DFT results

Calculations on silica in #15 with PBEsol yield a volume of 15 Å³/atom. As measured, SiO2 (P3221) has a volume of 12.55 Å³/atom (diffraction).
With PBE+D3(BJ), we obtain for NbSSe in #187 (+1.5% strain applied along the [11̄00] axis) a volume of 20 Å³/atom.
Calculations on Hf3N4 in I-43d with PBE yield a volume of 16 Å³/atom.
With PET-OMat-S (machine-learned potential), we obtain for TiNbP2 in P-6m2 (at 6 GPa) a volume of 18 Å³/atom.
Calculations on Ba₂LaIrO₆ in #148 with PBE yield a volume of 16 Å³/atom.
Calculations on yttrium hexaboride in #221 with PBEsol yield a volume of 10 Å³/atom.
Calculations on alpha-chromia with rigid-ion Morse (force field) (remark: not the ground state) yield a volume of 10 Å³/atom. As measured, Cr2O3 (R-3c) has a volume of 9.66 Å³/atom (diffraction).
Calculations on GeSi₉ in #160 (+2% strain applied along the [11̄00] axis) with SevenNet-0 (machine-learned potential) yield a volume of 21 Å³/atom.